(010) monoclinic Sb₄SeTe₅ surface (#12), 6.3 Å film by PBE+D3(BJ) → work function 4.7 eV
(001) monoclinic GeSiTi surface (#15), 4.4 Å film by r2SCAN → work function 3.8 eV
(001) B20 GeRu surface (#198), 4.9 Å film by LDA → work function 5.0 eV
(100) tetragonal C₂La surface (#139), 3.9 Å film by PBE → work function 2.9 eV
Bi₂Te₃, Br_{Te} defect (3-fold site) in a sheet, 16.7% Br by PBEsol (remark: doubtful) → work function 4.2 eV
(110) cubic Ag₂GeLi surface (#225), 11.4 Å film by rSCAN → work function 4.4 eV
(0001) hcp Ti surface, 7.0 Å film by PBEsol → work function 4.6 eV; vs experimental value: work function = 4.45 eV ((0001) face)
Ni, thin (111)-oriented layer, about 10 Å thick by PBE → work function 5.1 eV
TaW (Cmmm), (010) surface, 9.3 Å film by RPBE → work function 4.6 eV
GaPt, thin (110)-oriented layer, about 10 Å thick, with Ge for the outermost Ga by PBEsol → work function 4.9 eV
Ta2NbC3 (Immm), (001) surface, 14.3 Å film by PBE → work function 4.1 eV
(10-10) L11 CuNi surface, 4.3 Å film by LDA → work function 5.2 eV
Ni2GeSi (Pmc21), (010) surface, 17.0 Å film by LDA → work function 4.4 eV
graphite (C) (#194), atomically thin sheet, 3 layers by LDA (remark: doubtful) → work function 4.5 eV; vs experimental value: C (graphene, P63/mmc): work function = 4.39 eV (monolayer, threshold X-PEEM)
(100) tetragonal Ru₂Si₂Y surface (#139), 6.2 Å film by PBE → work function 4.4 eV
HfSi₂Ti, thin (100)-oriented layer, about 7 Å thick (on the ordered crystal's own axes), with Nb for the outermost Ti by PBE → work function 3.9 eV
(010) orthorhombic AuCuSb surface (#25), 10.5 Å film by r²SCAN+SOC → work function 4.8 eV
(110) rock-salt OZn surface, 10.7 Å film by PBE → work function 5.1 eV; vs experimental value: OZn (P63mc): work function = 4.68 eV
(010) orthorhombic B₄Fe surface (#58), 5.3 Å film by PBEsol → work function 6.0 eV
GeSiW, thin (100)-oriented layer, about 8 Å thick, with Ta for the outermost Ge by PBEsol → work function 4.4 eV
(100) monoclinic Hf₂N₃Ti surface (#12), 6.6 Å film by vdW-DF-cx → work function 2.4 eV
(0001) hexagonal Si₂V surface, 4.2 Å film by r2SCAN → work function 4.3 eV; vs experimental value: Si2V (P6222): work function = 3.2 eV (298 K)
(100) tetragonal CoCuGe₂La surface (#119), 6.2 Å film by PBEsol → work function 3.7 eV
(100) monoclinic MoSi₄W surface (#12), 11.7 Å film by PBEsol → work function 4.5 eV